In experiments on CuRhO2 (R-3m), the volume is 11.71 Å³/atom (diffraction).
Task: estimate the DFT-PBEsol result for delafossite CuRhO2 (space group R-3m).
Answer: volume 11.7 A^3/atom

As measured, unstrained Nb3Sb (Pm-3n) has a volume of 18.24 Å³/atom (diffraction).
Q: What does DFT-PBEsol give for Cr3Si-type Nb3Sb (-3.6% strain applied along the [001] axis)?
A: The volume is 17.6 A^3/atom.